Computed values

Mg3Zn3S2Te4 (space group Cm, no. 8) by PBEsol+U => mean atomic volume 26.7 Å³/atom
Y2CoPtB (space group P4/mmm), +1.5% biaxial strain in the (110) plane by r2SCAN => mean atomic volume 18.7 Å³/atom
Cu2CoHfSe4 (space group I-42m, no. 121) by PBEsol => mean atomic volume 21.6 Å³/atom
HfAlSe (space group P4/nmm, no. 129) by optB88-vdW => mean atomic volume 19.5 Å³/atom
LaScS2 (space group P4/mmm, no. 123) by r²SCAN+SOC => mean atomic volume 22.3 Å³/atom
Ge2C (space group I-4m2, no. 119) by HSE06 => mean atomic volume 15.0 Å³/atom
3R-WS2 (space group R3m) by LDA => mean atomic volume 17.1 Å³/atom [observed: volume 17.74 Å³/atom (diffraction)]
CdSnSe2 (space group P4/mmm, no. 123) by SCAN => mean atomic volume 24.8 Å³/atom
CsLiCdS2 (space group I-4m2, no. 119) by WC => mean atomic volume 25.0 Å³/atom
SrZn3Al4 (space group P4/mmm, no. 123) by PET-MAD-S 1.6 (machine-learned potential) => mean atomic volume 19.1 Å³/atom
CsAgAsCl6 (space group C2, no. 5), +1% [001] uniaxial strain by HSE06 => mean atomic volume 34.9 Å³/atom
In2Ga2N3Sb (space group R3m, no. 160), external pressure of 4 GPa by SOGGA11 => mean atomic volume 16.6 Å³/atom
LaRh2Cu4 (space group I4/mmm, no. 139) by r²SCAN+SOC => mean atomic volume 15.2 Å³/atom
W2CuNi (space group P4/mmm, no. 123) by WC => mean atomic volume 13.4 Å³/atom
CoNi (space group R-3m, no. 166) by optB86b-vdW => mean atomic volume 10.6 Å³/atom
Pb2CdS2Se (space group P1, no. 1) by PBEsol => mean atomic volume 25.7 Å³/atom
W2S3Te (space group P3m1), -1% uniaxial strain along [11-20] by r²SCAN+rVV10 => mean atomic volume 19.6 Å³/atom
Nb5Cr (space group Cmmm, no. 65) by PBEsol => mean atomic volume 16.5 Å³/atom
YZnIn5 (space group P4/mmm, no. 123) by optB88-vdW => mean atomic volume 25.0 Å³/atom
InNbO4 (space group Cmmm, no. 65) by MACE-MPA-0 (machine-learned potential) => mean atomic volume 13.0 Å³/atom [observed: InNbO4 (P2/c): volume 11.96 Å³/atom (diffraction)]
BaAl2S4 (space group I422) by HISS => mean atomic volume 25.5 Å³/atom
H2CdO2 (space group Cm, no. 8) by optB86b-vdW => mean atomic volume 10.1 Å³/atom [observed: volume 9.85 Å³/atom (diffraction)]
NiMn (space group R-3m, no. 166) by r2SCAN => mean atomic volume 12.2 Å³/atom [observed: NiMn (P4/mmm): volume 11.89 Å³/atom (diffraction)]
B3PAsSb (space group P3m1, no. 156), -0.8% [0001] uniaxial strain by r2SCAN => mean atomic volume 14.4 Å³/atom